First-principles data

crystal & symmetry & method & remark & result & expt. \\
\hline
MgZnTe$_{2}$ (magnesium zinc telluride) & #122 & r2SCAN & - & fixed-lattice el-ph contribution to dE_g/dT at 300 K -0.55 meV/K; electron-phonon zero-point renormalization of the band gap (fixed lattice) -66 meV; vibrational correction to the static bandgap at 300 K without lattice expansion -195 meV & - \\
Mg2CdSeS2 & Cmc21 & r2SCAN & - & temperature coefficient of the band gap at 300 K -0.91 meV/K; zero-point renormalization of the band gap -175 meV; band gap renormalization at 300 K -357 meV; temperature-induced bandgap shift from 0 K to 300 K -182 meV; average ion-clamped dielectric constant 4.50 & - \\
Li2TaNbO6 & R3 & r2SCAN & - & fixed-lattice el-ph contribution to dE_g/dT at 300 K -0.94 meV/K; electron-phonon zero-point renormalization of the band gap (fixed lattice) -659 meV; vibrational correction to the static bandgap at 300 K without lattice expansion -819 meV & - \\
Ba3(BO3)As & P63/mmc & r2SCAN & - & dE_g/dT due to thermal expansion at 300 K 0.14 meV/K; lattice expansion contribution to the zero-point renormalization of the band gap 10 meV; band gap shift at 300 K due to zero-point and thermal lattice expansion 48 meV & - \\
NdTm$_{3}$S$_{6}$ (neodymium thulium sulfide) & #11 & r2SCAN & 4f levels left out & fixed-lattice el-ph contribution to dE_g/dT at 300 K -0.31 meV/K; electron-phonon zero-point renormalization of the band gap (fixed lattice) -119 meV; vibrational correction to the static bandgap at 300 K without lattice expansion -173 meV & - \\
Ag$_{2}$CdGeS$_{4}$ & #33 & r2SCAN & - & dE_g/dT due to thermal expansion at 300 K -0.05 meV/K; lattice expansion contribution to the zero-point renormalization of the band gap -14 meV; band gap shift at 300 K due to zero-point and thermal lattice expansion -21 meV & - \\
Ba$_{2}$AlSbO$_{6}$ & #225 & r2SCAN & - & temperature coefficient of the band gap at 300 K -0.75 meV/K; zero-point renormalization of the band gap -463 meV; band gap renormalization at 300 K -577 meV; temperature-induced bandgap shift from 0 K to 300 K -114 meV; average ion-clamped dielectric constant 4.10 & - \\
GaAl4P5 & Imm2 & r2SCAN & - & fixed-lattice el-ph contribution to dE_g/dT at 300 K -0.35 meV/K; electron-phonon zero-point renormalization of the band gap (fixed lattice) -95 meV; vibrational correction to the static bandgap at 300 K without lattice expansion -162 meV & - \\
chalcopyrite magnesium silicon diphosphide & - & r2SCAN & - & temperature coefficient of the band gap at 300 K -0.32 meV/K; zero-point renormalization of the band gap -79 meV; band gap renormalization at 300 K -139 meV; temperature-induced bandgap shift from 0 K to 300 K -60 meV; average ion-clamped dielectric constant 7.70 & electronic permittivity 7.622 (single crystal, along c, ellipsometry) \\
Pt$_{4}$SeS$_{3}$ & #115 & r2SCAN & - & dE_g/dT due to thermal expansion at 300 K -0.05 meV/K; lattice expansion contribution to the zero-point renormalization of the band gap -16 meV; band gap shift at 300 K due to zero-point and thermal lattice expansion -24 meV & - \\
Li2SrNiH6 & C2/m & r2SCAN & - & fixed-lattice el-ph contribution to dE_g/dT at 300 K -0.28 meV/K; electron-phonon zero-point renormalization of the band gap (fixed lattice) -366 meV; vibrational correction to the static bandgap at 300 K without lattice expansion -409 meV & - \\
stannite-type Cu$_{2}$ZnSiTe$_{4}$ & - & r2SCAN & - & dE_g/dT due to thermal expansion at 300 K -0.06 meV/K; lattice expansion contribution to the zero-point renormalization of the band gap -9 meV; band gap shift at 300 K due to zero-point and thermal lattice expansion -21 meV & - \\
CdGaSbTe & R3m & r2SCAN & - & fixed-lattice el-ph contribution to dE_g/dT at 300 K -0.17 meV/K; electron-phonon zero-point renormalization of the band gap (fixed lattice) -20 meV; vibrational correction to the static bandgap at 300 K without lattice expansion -60 meV & - \\
Sr$_{3}$AlO$_{4}$F & #140 & r2SCAN & - & fixed-lattice el-ph contribution to dE_g/dT at 300 K -0.90 meV/K; electron-phonon zero-point renormalization of the band gap (fixed lattice) -534 meV; vibrational correction to the static bandgap at 300 K without lattice expansion -652 meV & - \\
Ag2CdSiS4 & I-42m & r2SCAN & - & fixed-lattice el-ph contribution to dE_g/dT at 300 K -0.30 meV/K; electron-phonon zero-point renormalization of the band gap (fixed lattice) -92 meV; vibrational correction to the static bandgap at 300 K without lattice expansion -148 meV & - \\
GeSi$_{3}$ & #115 & r2SCAN & - & fixed-lattice el-ph contribution to dE_g/dT at 300 K -0.22 meV/K; electron-phonon zero-point renormalization of the band gap (fixed lattice) -53 meV; vibrational correction to the static bandgap at 300 K without lattice expansion -93 meV & - \\
PrCl2F & P63/mmc & r2SCAN & 4f levels left out & fixed-lattice el-ph contribution to dE_g/dT at 300 K -0.79 meV/K; electron-phonon zero-point renormalization of the band gap (fixed lattice) -287 meV; vibrational correction to the static bandgap at 300 K without lattice expansion -429 meV & - \\
AgCdGaTe$_{3}$ (silver cadmium gallium telluride) & #8 & r2SCAN & - & fixed-lattice el-ph contribution to dE_g/dT at 300 K -0.09 meV/K; electron-phonon zero-point renormalization of the band gap (fixed lattice) -21 meV; vibrational correction to the static bandgap at 300 K without lattice expansion -41 meV & - \\
YScO3 & Pnma & r2SCAN & - & dE_g/dT due to thermal expansion at 300 K -0.11 meV/K; lattice expansion contribution to the zero-point renormalization of the band gap -22 meV; band gap shift at 300 K due to zero-point and thermal lattice expansion -44 meV & - \\
MgCd3Te4 & I-42m & r2SCAN & - & temperature coefficient of the band gap at 300 K -0.47 meV/K; zero-point renormalization of the band gap -60 meV; band gap renormalization at 300 K -170 meV; temperature-induced bandgap shift from 0 K to 300 K -110 meV; average ion-clamped dielectric constant 6.70 & - \\
NaBa3NbO6 & R-3c & r2SCAN & - & temperature coefficient of the band gap at 300 K -0.78 meV/K; zero-point renormalization of the band gap -541 meV; band gap renormalization at 300 K -667 meV; temperature-induced bandgap shift from 0 K to 300 K -126 meV; average ion-clamped dielectric constant 4.00 & - \\
Mg$_{2}$OS & #59 & r2SCAN & - & dE_g/dT due to thermal expansion at 300 K -0.16 meV/K; lattice expansion contribution to the zero-point renormalization of the band gap 14 meV; band gap shift at 300 K due to zero-point and thermal lattice expansion 65 meV & - \\
olivine-type dicalcium germanate & - & r2SCAN & - & dE_g/dT due to thermal expansion at 300 K -0.10 meV/K; lattice expansion contribution to the zero-point renormalization of the band gap -30 meV; band gap shift at 300 K due to zero-point and thermal lattice expansion -47 meV & - \\
strontium thioaluminate & #66 & r2SCAN & - & dE_g/dT due to thermal expansion at 300 K 0.04 meV/K; lattice expansion contribution to the zero-point renormalization of the band gap 4 meV; band gap shift at 300 K due to zero-point and thermal lattice expansion 13 meV & - \\
strontium titanium trioxide & #11 & r2SCAN & - & fixed-lattice el-ph contribution to dE_g/dT at 300 K -1.08 meV/K; electron-phonon zero-point renormalization of the band gap (fixed lattice) -797 meV; vibrational correction to the static bandgap at 300 K without lattice expansion -968 meV & - \\
delafossite CuScO2 & R-3m & r2SCAN & - & fixed-lattice el-ph contribution to dE_g/dT at 300 K -0.28 meV/K; electron-phonon zero-point renormalization of the band gap (fixed lattice) -231 meV; vibrational correction to the static bandgap at 300 K without lattice expansion -274 meV & - \\
β-ZnP2 & P21/c & r2SCAN & - & fixed-lattice el-ph contribution to dE_g/dT at 300 K -0.27 meV/K; electron-phonon zero-point renormalization of the band gap (fixed lattice) -63 meV; vibrational correction to the static bandgap at 300 K without lattice expansion -113 meV & - \\
K$_{2}$Ca(CO$_{3}$)$_{2}$ & #166 & r2SCAN & - & fixed-lattice el-ph contribution to dE_g/dT at 300 K -0.98 meV/K; electron-phonon zero-point renormalization of the band gap (fixed lattice) -702 meV; vibrational correction to the static bandgap at 300 K without lattice expansion -860 meV & - \\
Cu$_{2}$Ga$_{2}$TeS$_{3}$ & #5 & r2SCAN & - & fixed-lattice el-ph contribution to dE_g/dT at 300 K -0.16 meV/K; electron-phonon zero-point renormalization of the band gap (fixed lattice) -46 meV; vibrational correction to the static bandgap at 300 K without lattice expansion -75 meV & - \\
SbB$_{3}$O$_{6}$ & #5 & r2SCAN & - & fixed-lattice el-ph contribution to dE_g/dT at 300 K -1.20 meV/K; electron-phonon zero-point renormalization of the band gap (fixed lattice) -600 meV; vibrational correction to the static bandgap at 300 K without lattice expansion -844 meV & - \\
CsAgSe$_{4}$ (cesium silver selenide) & #19 & r2SCAN & - & fixed-lattice el-ph contribution to dE_g/dT at 300 K -0.98 meV/K; electron-phonon zero-point renormalization of the band gap (fixed lattice) -117 meV; vibrational correction to the static bandgap at 300 K without lattice expansion -346 meV & - \\
rutile magnesium difluoride & #136 & r2SCAN & - & temperature coefficient of the band gap at 300 K -1.26 meV/K; zero-point renormalization of the band gap -892 meV; band gap renormalization at 300 K -1071 meV; temperature-induced bandgap shift from 0 K to 300 K -179 meV; average ion-clamped dielectric constant 2.00 & electronic permittivity 1.9 (rutile) \\